DFT results

compound  symmetry  theory  remark  calculated bandgap energy [eV]  measured
PdSnF₆  Fm3̄m, cubic  HSE06  -  3.38  -
CeAu₆Sb  Fm3̄m, cubic  r²SCAN  -  0.00  -
Ba₃In₂O₆  I4/mmm, tetragonal  HSE06  -  2.14  band gap 2.8 eV (tetragonal, powder)
Eu(OH)₂  Pnma, orthorhombic  PBE  -  0.00  -
ordered GdBr₀.₅Cl₁.₅  P3m1, trigonal  r2SCAN+rVV10  -  0.59  -
CuAu II  -  r²SCAN  -  0.00  -
Cs₁₀Fe₂O₃Se₅  P3̄m1, trigonal  r2SCAN+rVV10  -  2.19  -
BaHg₃S₄  I222, orthorhombic  HSEsol  -  2.10  -
K₃Ag₃As₂  I4̄3m, cubic  HSE06  -  0.72  -
K₄AgF₅  Immm, orthorhombic  HSE06  -  4.49  -
SrPbBr₄  P1̄, triclinic  DD-RSH-CAM with spin-orbit coupling  -  4.84  -
Li2TcCl6  R-3  HSE06  -  3.27  -
CrSI  P42/mmc  PBE  -  0.00  -
MgSiTe3  C2/m  r2SCAN+rVV10  -  1.07  -
MgBeH4  C2221  HSE06  -  6.07  -
Sm₂Ti₂O₅S₂  I4/mmm, tetragonal  PBE  4f levels left out  0.84  band gap 2.13 eV
tetragonal Ru₂Si₃  -  HSE06  -  0.87  band gap 0.44 eV (tetragonal (high-temperature), high-temperature phase, from resistivity, resistivity vs temperature)
BaMg4SiAs2  P4/mmm  r2SCAN+rVV10  -  0.66  -
ordered Cs₀.₅Rb₀.₅Au  P6₃/mmc, hexagonal  PBE  -  1.48  -
Mn₄Mo₃O₁₃  R3, rhombohedral  r2SCAN+U  -  3.07  -
PuFe₄P₁₂  Im3̄, cubic  r²SCAN  -  0.00  -
KPt₂S₃  R3̄m, rhombohedral  PBE  -  1.23  -
Cs₅Ag₂F₈  C2/m, monoclinic  PBE  -  0.36  -
Rb₂ScGaCl₆  Fm3̄m, cubic  HSE06  -  3.60  -